Formula	Symmetry	experiment	Functional	Volume per atom [Å^3/atom]
ThCr2Si2-type PrNi2As2	I4/mmm	-	r²SCAN	16.9
orthorhombic Sm5Zn	Cmcm	-	r²SCAN	30.7
monoclinic Ba5Bi2O2	C2/m	-	r²SCAN+rVV10	39.9
rhombohedral GeSb3Te6	R3	-	rev-vdW-DF2	34.0
rhombohedral FeCo6	R-3	-	r²SCAN	10.9
monoclinic NiCr2S4	C2/m	-	r²SCAN	16.1
tetragonal CuCdAuSiTe4	I-4	-	HSE06+D3	28.0
SrSeO4	Pbcn	SrSeO4 (P21/c): volume 14.52 Å³/atom (diffraction)	r²SCAN	13.9
tetragonal Ca3Nb2O8	I4_1/a	-	r²SCAN	13.2
rhombohedral La4Ti3O12	R-3	volume 12.33 Å³/atom (diffraction)	GGA-PBEsol	12.1
tetragonal KBiO3	I4/mcm	-	r²SCAN	14.6
LiBa4CuO4(CO3)2	I-42m	-	HSE	14.1
orthorhombic MgB2O4	Pbcn	-	r²SCAN+rVV10	9.6
monoclinic TlV2Cl8	C2/m	-	r²SCAN	31.1
monoclinic RbNa2NbO4	P2_1/m	-	r²SCAN	17.0
monoclinic Fe8Al2Si	C2/m	-	r²SCAN	12.0
alpha-Sr2V2O7	P-1	Sr2V2O7 (P41): volume 14.50 Å³/atom (diffraction)	r²SCAN	14.6
monoclinic Nb3Te4Se2	C2/m	-	r²SCAN+rVV10	25.2
CaAg2Zn3	P6/mmm	-	r²SCAN	18.4
rhombohedral Pr4N3	R-3m	-	r²SCAN	21.0
orthorhombic CsAlCl4	Pnma	volume 32.35 Å³/atom (diffraction)	r²SCAN+rVV10	31.1
hexagonal Ca3Al	P6_3/m	-	r²SCAN	33.5
monoclinic CaTe3O8	C2/c	volume 13.37 Å³/atom (diffraction)	HSE	13.6
rhombohedral Tm2GeTe	R-3m	-	r²SCAN+rVV10	26.0
ternary skutterudite Rh2Ge3S3	R-3	-	r²SCAN	18.0
Sr4Nb2O9	P-3c1	-	r²SCAN	15.2
LaGaTeO6	P-31c	-	r²SCAN	13.4
Mn6AlSi	C2/m	-	r²SCAN	13.3
triclinic TiSn4O10	P-1	-	r²SCAN	11.8
tetragonal LiTl4F5	I4/m	-	r²SCAN+rVV10	17.4
monoclinic Sr5As2P6	C2/m	-	r²SCAN+rVV10	26.6
cubic Ag3VTe4	P-43m	-	r²SCAN+rVV10	31.5